Computed values

When Sr2RuZrO6 in P4/mmm (at 8 GPa) is calculated with r2SCAN (remark: doubtful), the degree of spin polarisation around EF is -89.78 % and the largest single-site spin moment (m_max) is 1.467 Bohr magnetons. We ran PBE on Cs2Cu2Br5I in Fmm2 (on the lattice of Cs2Au2Br5I) and found that its mean nearest-neighbour distance is 2.711 Å and its avg. 1NN shell distance (Cu site) is 2.403 Å. When TiMo7 in Im-3m is calculated with PBEsol, the volume is 15.3 Å³/atom. We ran LDA on BaMnSb2 in I4/mmm (-2.4% biaxial strain in the (100) plane) and found that its largest single-site spin moment (m_max) is 3.757 Bohr magnetons. In the lab, BaMnSb2 (I4/mmm) shows an ordered moment of 3.95 μB (for Mn, at 4 K, by neutron diffraction, on a single crystal). We ran r2SCAN+SOC on Hf2PtCu in P4/mmm and found that its average electron speed at the Fermi level is 3.685 10⁵ m/s. When Sc4Mn7Al in P-3m1 (-1% uniaxial strain along [11-20]) is calculated with r2SCAN, the a-axis lattice constant is 4.864 Å, the c is 8.285 Å, the density is 5.829 g/cm³, the mean nearest-neighbour distance is 2.539 Å, the minimum first-shell coordination distance d_min of Mn is 2.336 Å and the maximum first-shell Mn–neighbour separation r_max is 3.033 Å. We ran PET-OMAD-S+D3(BJ) (machine-learned potential) on MgZn2O3 in P3m1 (-3% uniaxial strain along [1-100]) and found that its strain-induced change in total energy is 3.566 meV per atom and its stress along the uniaxial loading direction (positive for tension) is -3.171 GPa. We ran PBEsol on InAlP2 in Pmc21 and found that its softest optical mode frequency at q = 0 (negative if unstable) is 52.56 cm⁻¹, its average high-frequency dielectric constant is 9.438 and its n_avg (long-wavelength limit, mean over directions) is 3.072. When InAlP2 (alloy, F-43m) is measured, the refractive index is 2.9251 (film, at 1735.21 nm, spectroscopic ellipsometry at 1.735 µm). When SnGe2S3 in P-3m1 is calculated with PBEsol, the E_f is -0.34 eV per atom. When Ag3Cu3SnGe in Pmm2 is calculated with PET-OMat-S (machine-learned potential) (remark: without LO-TO splitting), the highest-frequency Γ mode without LO–TO splitting is 184 cm⁻¹. When Zr3GeO8 in Pmmm is calculated with LAK, the hole effective mass (harmonic mean over directions) is 2.203 m0. We ran PBE on ordered Sc0.5In0.5N in R-3m (-1% biaxial strain in the (0001) plane) and found that its a-axis lattice constant is 3.253 Å, its c is 15.85 Å, its density is 6.441 g/cm³, its mean nearest-neighbour distance is 2.277 Å, its minimum first-shell coordination distance d_min of In is 2.337 Å and its maximum first-shell In–neighbour separation r_max is 2.337 Å. We ran PBEsol on Sr2TiPbO6 in Fm-3m and found that its electron effective mass is 0.38 m0. We ran PBE on La2HgSnO6 in P4/mmm (remark: doubtful) and found that its electronic density of states near the Fermi level (within about 0.2 eV) is 0.378 states/eV per atom. We ran r2SCAN on Ta2NbVO10 in Pm (+3% uniaxial strain along [100], other dimensions held) and found that its mean nearest-neighbour distance is 1.825 Å, its minimum first-shell coordination distance d_min of V is 1.596 Å and its maximum first-shell V–neighbour separation r_max is 2.043 Å. We ran MACE-MPA-0 (machine-learned potential) on ordered ZnSe0.5Te0.5 in P3m1 and found that its volume is 26.7 Å³/atom. When EuAl2Si2 in P-3m1 (+0.5% uniaxial strain along [0001]) is calculated with WC, the magnetization M is 1.37 μB/atom. Experimentally, unstrained EuAl2Si2 (P-3m1) has a saturation moment per atom of 1.4 μB (single crystal, in a saturating field, 2 K, SQUID magnetisation). We ran PET-MAD-S 1.6+D3(BJ) (machine-learned potential) on Sc2GaIn3N6 in Cm and found that its compression modulus is 205 GPa. When rocksalt aluminum antimonide is calculated with PET-OMAD-S (machine-learned potential), the total energy per atom referenced to the zinc-blende (B3) structure is 146.9 meV per atom. We ran PBEsol on hcp copper (+0.8% biaxial strain in the (0001) plane) and found that its volume is 11.5 Å³/atom. Experimentally, unstrained Cu (Fm-3m) has a volume of 11.79 Å³/atom (293 K, diffraction). When ordered Mg0.5Zn0.5O in P3m1 is calculated with LDA, the volume is 11.5 Å³/atom. When TiGeO4 in R-3m is calculated with r2SCAN (remark: doubtful), the hole effective mass (harmonic mean over directions) is 2.024 m0. We ran PET-MAD-S 1.6 (machine-learned potential) on Mg5Se4Te in I-4m2 and found that its volume is 27.7 Å³/atom. We ran PBEsol on Mn2NF in R-3m (remark: not the ground state) and found that its density is 5.854 g/cm³, its mean nearest-neighbour distance is 1.906 Å, its a-axis lattice constant is 2.832 Å, its c is 17.51 Å and its average nearest-neighbor distance at the 4-coordinate Mn site is 1.920 Å.